Calculated properties

According to GGA-PBE, Ca2TiTaO6 [P4/mmm] has a density of states within about 0.2 eV of the Fermi energy of 0.219 states/eV per atom.
According to GGA-PBE, cubic copper [Fm3̄m, #225] has a density of states within about 0.2 eV of the Fermi energy of 0.307 states/eV per atom, an avg. Fermi velocity vF of 10.77 10⁵ m/s, a shear modulus (VRH average) of 52.28 GPa, a Young's modulus E in the Hill approximation of 139.6 GPa, an elastic stiffness coefficient c11 of 177.4 GPa and an elastic stiffness coefficient c12 of 123.3 GPa. Measurements on it find a shear modulus of 45.5 GPa (polycrystal, 293 K), a Young's modulus of 123 GPa (approximate value), a C11 of 169 GPa and a C12 of 122 GPa (cubic, 298 K).
According to optB88-vdW, orthorhombic potassium lanthanum ruthenium oxide KLaRu₂O₆ [Imm2, #44] has a density of states within about 0.2 eV of the Fermi energy of 0.531 states/eV per atom, a spin polarization ratio near the Fermi energy of -14.32 % and a largest local spin magnetic moment μ_spin of 1.168 Bohr magnetons.
At the GGA-PBE level, cubic TiMo intermetallic [Pm3̄m, #221] shows a density of states within about 0.2 eV of the Fermi energy of 1.783 states/eV per atom, an avg. Fermi velocity vF of 4.082 10⁵ m/s, a Drude ħω_p (rms average over x, y and z) of 8.314 eV and a directionally averaged resistivity–mean free path product of 3.721 10⁻¹⁶ Ω m².
According to r²SCAN, Ni6GeSi2 [P-62m] has a density of states within about 0.2 eV of the Fermi energy of 0.395 states/eV per atom.
According to rSCAN, trigonal niobium molybdenum nitride NbMoN₂ [P3̄m1, #164] has a density of states within about 0.2 eV of the Fermi energy of 0.387 states/eV per atom and an avg. Fermi velocity vF of 6.203 10⁵ m/s.
At the revTPSS level, tetragonal Ni₄AgCuSn₂ intermetallic [P4/mmm, #123] shows a density of states within about 0.2 eV of the Fermi energy of 0.560 states/eV per atom.
According to GGA-PBEsol, L12 LiAu₃ (on the lattice of NiAu3) (remark: doubtful) has a density of states within about 0.2 eV of the Fermi energy of 0.286 states/eV per atom and an avg. Fermi velocity vF of 7.325 10⁵ m/s.
At the LDA level, rhombohedral RuNi intermetallic [R3̄m, #166] shows a density of states within about 0.2 eV of the Fermi energy of 1.251 states/eV per atom and an avg. Fermi velocity vF of 3.866 10⁵ m/s.
At the GGA-PBEsol level, tetragonal Ag₂InN₂I [I4̄m2, #119] (+1.5% biaxial strain in the (001) plane) shows a density of states within about 0.2 eV of the Fermi energy of 0.349 states/eV per atom, a strain energy of 5.286 meV per atom and a half-trace of the in-plane stress tensor (compression negative) of 3.228 GPa.
At the GGA-PBEsol level, rock-salt hafnium carbide (+1% uniaxial strain along [001]) shows a density of states within about 0.2 eV of the Fermi energy of 0.144 states/eV per atom, a strain energy of 1.910 meV per atom and a stress along the uniaxial loading direction (positive for tension) of 4.942 GPa.
At the r2SCAN+D3(BJ) level, cubic potassium copper gallium chloride K₂CuGaCl₆ [Fm3̄m, #225] (remark: doubtful) shows a density of states within about 0.2 eV of the Fermi energy of 0.051 states/eV per atom.
According to TPSS, monoclinic Pd₂Ni₂GeSi₃ [Pm, #6] has a density of states within about 0.2 eV of the Fermi energy of 0.266 states/eV per atom.
At the LAK level, tetragonal NbSi₂C₃ [I4̄m2, #119] (-2% uniaxial strain along [001]) shows a density of states within about 0.2 eV of the Fermi energy of 0.428 states/eV per atom.
According to LDA, trigonal hafnium tantalum niobium carbide HfTaNbC₃ [P3m1, #156] has a density of states within about 0.2 eV of the Fermi energy of 0.273 states/eV per atom.
At the GGA-PBE level, an ultrathin sheet of niobium selenide Nb₃Se₄ (on the lattice of Bi3Se4) shows a density of states within about 0.2 eV of the Fermi energy of 0.923 states/eV per atom.
At the GGA-PBEsol level, C15 CaAl₂ (+3% biaxial strain in the (001) plane) shows a density of states within about 0.2 eV of the Fermi energy of 0.465 states/eV per atom, a strain energy of 14.94 meV per atom and a half-trace of the in-plane stress tensor (compression negative) of 3.572 GPa.
At the LDA level, orthorhombic Ti₃MoSi₃Ge [Pmm2, #25] (+2.4% biaxial strain in the (001) plane, other dimensions held) shows a density of states within about 0.2 eV of the Fermi energy of 0.646 states/eV per atom.
At the GGA-PBEsol level, Sn4SSe2Te [Pm] (on the lattice of Ge4SSe2Te) (remark: doubtful) shows a density of states within about 0.2 eV of the Fermi energy of 0.065 states/eV per atom.
At the r2SCAN+D3(BJ) level, tetragonal Li₂PbNSb [P4/mmm, #123] shows a density of states within about 0.2 eV of the Fermi energy of 0.618 states/eV per atom.
At the GGA-PBE level, tetragonal calcium titanium tin sulfide CaTi₂SnS₆ [P4/mmm, #123] (remark: doubtful) shows a density of states within about 0.2 eV of the Fermi energy of 0.254 states/eV per atom.
According to r²SCAN, monoclinic NbTi₂Si₂Ge [P2/m, #10] (+1.5% biaxial strain in the (001) plane) has a density of states within about 0.2 eV of the Fermi energy of 0.457 states/eV per atom, a strain energy of 4.275 meV per atom and a half-trace of the in-plane stress tensor (compression negative) of 3.108 GPa.
At the GGA-PBE level, orthorhombic Ga₃AsBi₂ [Imm2, #44] (on the lattice of Ga3AsSb2) (remark: doubtful) shows a density of states within about 0.2 eV of the Fermi energy of 0.044 states/eV per atom.
At the WC level, B2 AlRu [Pm-3m] shows a density of states within about 0.2 eV of the Fermi energy of 0.779 states/eV per atom and an avg. Fermi velocity vF of 5.661 10⁵ m/s.